DFT results

Task: estimate the r2SCAN+D4 result for C6S8 (No. 2).
Answer: volume 19.3 Å^3/atom
Measurements on C6S8 (P-421c) find a volume of 19.42 Å³/atom (293 K, diffraction).

Task: estimate the HSE06 result for K3AgO2 (P42/mcm).
Answer: volume 20.5 Å^3/atom
When K3AgO2 (P212121) is measured, the volume is 21.24 Å³/atom (diffraction).

Q: What does r2SCAN+rVV10 give for AgHg2AlS4 (I-4)?
A: The net magnetization is 0.00 μB/atom.

Task: estimate the r2SCAN result for Rb2LaSbS4 (Cm).
Answer: formation energy from the elements -1.47 eV/atom

Task: estimate the r2SCAN+rVV10 result for Te3Cl2 (P21/c).
Answer: volumetric mass density 4.88 g/cm3, energy relative to competing phases -18 meV per atom and atomization energy per atom 2.45 eV/atom
As measured, it has a density of 4.98 g/cm³ (single crystal, X-ray).

Task: estimate the r2SCAN+rVV10 result for gamma-manganese(III) oxyhydroxide.
Answer: bulk modulus B 117 GPa
Experiment gives it a bulk modulus of 91 GPa (powder, high-pressure X-ray diffraction to 10.1 GPa).

Task: estimate the PBE result for Ca5Ge3H (No. 140).
Answer: volume 24.2 Å^3/atom

Q: What does r2SCAN+U give for Cr2Te4O11 (No. 14)?
A: The formation energy from the elements is -1.52 eV/atom.

Task: estimate the PBE result for TaRu3Si (No. 63).
Answer: formation energy from the elements -0.29 eV/atom

Q: What does r2SCAN+U+rVV10 give for Cs3CoBr5 (No. 140) (remark: the magnetic order is undecided)?
A: The net magnetization is 0.33 μB/atom.

Task: estimate the r2SCAN+rVV10 result for bismuth (Bi) (No. 140).
Answer: net magnetization 0.00 μB/atom

Q: What does PBE give for L10 VIr (P4/mmm)?
A: The bulk modulus B is 276 GPa.

Q: What does r2SCAN give for ReOsSi4 (No. 8)?
A: The volumetric mass density is 9.40 g/cm3, the atomization energy per atom is 6.07 eV/atom and the total DOS at the Fermi energy is 0.24 per eV per atom.

Task: estimate the r2SCAN+U result for KMn4PCl6 (No. 216).
Answer: maximum magnetic moment on an individual atom 4.28 μB, saturation magnetic polarisation Js 0.00 T and min(E_non-FM) − EFM -63.3 meV per magnetic atom

Q: What does PBE give for EuPtBi (Pnma)?
A: The maximum magnetic moment on an individual atom is 6.73 μB, the saturation magnetic polarisation Js is 0.00 T, the unsigned degree of spin polarisation at EF is 0.0 % and the min(E_non-FM) − EFM is -10 meV per magnetic atom.

Task: estimate the r2SCAN result for LiCaC2N (C2/m).
Answer: computed band gap 2.32 eV